First-principles data

Sn6SiO8 in F-43m, at 10 GPa / r2SCAN meta-GGA / mean atomic volume: 15.8 Å^3/atom; vs lab value: Sn6SiO8 (P63mc) at ambient pressure: volume = 18.77 Å³/atom (diffraction)
ZrVCu2Ge4 in P4mm, no. 99 / r2SCAN meta-GGA / resistivity ρ at 300 K: 34.0 μΩ cm
Ga4Pb in I4/m, no. 87, on the lattice of Al4Pb / GGA-PBEsol / lowest optical phonon frequency at Γ (imaginary shown as negative): 55.78 cm⁻¹
MgScGa6 in P4/mmm, no. 123 / N12 / density of states within about 0.2 eV of the Fermi energy: 0.456 states/eV per atom
GaIn4As3N2 in Imm2, no. 44 / HSE06 hybrid DFT / E_form: -0.10 eV atom⁻¹
Ti6CuPd in Pm-3 / HSE06 hybrid DFT / density of states within about 0.2 eV of the Fermi energy: 0.793 states/eV per atom
LiTaIrIn in F-43m / LMBJ / me*: 0.40 m₀
Li2LuYSe4 in P2/m, no. 10 / r2SCAN meta-GGA / mean bond length between the Lu site and its 6 nearest neighbours: 2.812 angstrom
Na2SrBr4 in C2/m / MN15-L (remark: doubtful) / hole eff. mass (directional harmonic avg.): 2.691 m₀
Ra2LaBiO6 in R-3, no. 148 / GGA-PBEsol / E_form: -2.39 eV atom⁻¹
ordered Cd0.5Zn0.5S in P3m1, no. 156 / WC / E_form: -0.70 eV atom⁻¹
ordered Ge0.75Si0.25O2 in Pmmm, no. 47 / PET-OMAD-S (machine-learned potential) / arithmetic mean of the Voigt and Reuss shear moduli: 136.7 GPa / E_Hill: 344.3 GPa / ν_VRH: 0.259 / longitudinal sound velocity vl (polycrystalline): 8.564 km s⁻¹ / polycrystalline transverse sound velocity: 4.882 km s⁻¹ / θD^el: 776.0 K
In5AlAs6 in R3, no. 146 / MS-B86bl / calculated Eg (direct): 0.261 eV
Hg3Zn3SeTe5 in P3m1, no. 156, at 1.5 GPa / r2SCAN meta-GGA (remark: doubtful: two programs disagree under PBEsol) / unit cell dimension c: 21.83 angstrom
Na2Mg2AsBi in P4mm, no. 99 / GGA-PBEsol (remark: doubtful: the gap is so narrow that the bands may be inverted) / me*: 0.05 m₀
Al3ZnIn2 in P4/mmm, no. 123 / GGA-PBEsol / lowest optical phonon frequency at Γ (imaginary shown as negative): 28.22 cm⁻¹